Within HSE, monoclinic H1 La1 Li2 O3 (P2_1/m) is found to have a static εr of 15.0.
Within r²SCAN, scheelite-type LiScF4 is found to have a static εr of 9.9.
Within r²SCAN, L12 TiIr3 (Pm-3m) is found to have a net magnetization of 0.00 μ_B/atom.
Within r2SCAN+U+rVV10, CsVBr3 (P63/mmc) is found to have a CBM effective mass of 4.44 m_e.
monoclinic barium cadmium arsenide (Ba2Cd2As3) (C2/m) was studied in r2SCAN+rVV10, where its density equals 6.00 g cm⁻³, its formation energy ΔEcp relative to the most competing phases equals -2 meV atom⁻¹ and its crystal binding energy relative to isolated atoms equals 3.30 eV per atom.
orthorhombic thorium rhodium silicide (Th2RhSi3) (Imm2) was studied in GGA-PBEsol, where its ratio of the resistivity along the least conductive direction to that along the most conductive equals 2.22, its phonon-limited resistivity along the most conductive direction at 300 K equals 30.62 uOhm cm, its 300 K nanowire resistivity for a square cross section 8 nm on a side equals 44.7 uOhm cm, its Drude scattering time τ at 300 K equals 13.0 fs, its ħω_p (PBEsol) equals 3.02 eV and its resistivity due to phonon scattering at 77 K, calculated with Ziman's formula equals 6.68 uOhm cm.
Within r²SCAN, ZnHfF6 (R-3) is found to have a density of 5.13 g cm⁻³, a formation energy ΔEcp relative to the most competing phases of 10 meV atom⁻¹ and a crystal binding energy relative to isolated atoms of 5.15 eV per atom.
Within r2SCAN+rVV10, tetragonal Cd1 Cs2 Ge1 Te4 (I-42m) is found to have a bulk elastic modulus of 20 GPa.
In experiments on Bi1 Cl1 Te1 (P63mc), the band gap is 0.7 eV (polar hexagonal layered, optical spectroscopy). Within r2SCAN+D4, hexagonal Bi1 Cl1 Te1 (P6_3mc) is found to have a computed minimum direct band gap of 1.58 eV.
Within r2SCAN+rVV10, LiSr2PdH5 (Pmmm) is found to have a net magnetization of 0.00 μ_B/atom.
rhombohedral Ti4CNH2 (R-3m) was studied in r²SCAN, where its density equals 4.72 g cm⁻³, its formation energy ΔEcp relative to the most competing phases equals 75 meV atom⁻¹, its crystal binding energy relative to isolated atoms equals 5.47 eV per atom and its density of states at the Fermi level equals 0.50 per eV per atom.
rhombohedral barium bismuth protactinium oxide (Ba2BiPaO6) (R-3) was studied in DD-r2SCANH with spin-orbit coupling, where its DD-r2SCANH minimum direct gap minus fundamental gap equals 0.19 eV.